With DFT (PBE), we obtain for monoclinic Na2S2O6 (disodium dithionate) (P21/c, no. 14) a density of 1.87 g/cm³, an energy above competing phases of 32 meV/atom and a cohesive energy of 4.26 eV/atom.
Calculations on orthorhombic V2FeC2 (Cmcm, no. 63) with r2SCAN meta-GGA yield a density of 6.48 g/cm³, a cohesive energy of 6.13 eV/atom and a states at Fermi level of 0.438 per eV per atom.
With HSE06 hybrid DFT, we obtain for trigonal Sr5Ta4O15 (P-3c1, no. 165) a calculated band gap of 5.01 eV. In experiments on Sr5Ta4O15 (P-3m1), the band gap is 4.51 eV (powder, optical absorption).
Calculations on rhombohedral KLaTe2 (R-3m, no. 166) with DD-r²SCANH with spin-orbit coupling yield an excess of the least direct gap over the band gap by DD-r2SCANH of 0.66 eV.
With r2SCAN meta-GGA, we obtain for CoMn3S4 (Pm) a density of 3.56 g/cm³, an energy above competing phases of 20 meV/atom and a cohesive energy of 4.23 eV/atom.
With r2SCAN meta-GGA, we obtain for chalcostibite copper antimony disulphide a formation energy of -0.32 eV per atom. Measurements on CuSbS2 (Pnma) find a formation enthalpy of -127 kJ/mol (at 298 K, by electromotive force measurements).
With r2SCAN meta-GGA, we obtain for ThIr2B2 (P6222) a volume of 15.1 Å³ per atom.
With r²SCAN+U, we obtain for tetragonal Tl2CoPtF6 (P4/mmm, no. 123) a density of 8.33 g/cm³ and an energy above competing phases of 172 meV/atom.
With r²SCAN+U, we obtain for orthorhombic Ni3Pt5O12 (Immm, no. 71) a density of 10.25 g/cm³ and an energy above competing phases of 17 meV/atom.
Calculations on TlAgF6 (P-1) with AFQMC on cohesion (with the RPA's size correction) yield a cohesive energy by AFQMC of 2.65 eV per atom and a share of the cohesive energy that comes from correlation of 57 %.
With r²SCAN+rVV10, we obtain for cubic Li2SrPb (Fm-3m, no. 225) a formation energy of -0.51 eV per atom.
Calculations on monoclinic MnPd2F6 (P21/c, no. 14) with r²SCAN+U yield a density of 5.13 g/cm³ and an energy above competing phases of 13 meV/atom.